Crystal, Space group, measured, Theory, Result
1T-HfS2, "P-3m1, #164", -, LDA, orientationally averaged effective hole mass (harmonic average) 0.597 m0
SnO2, "P3121, #152", SnO2 (P42/mnm): volume = 11.97 Å³/atom (diffraction), SevenNet-0 (machine-learned potential), cell volume per atom 18 Å³ per atom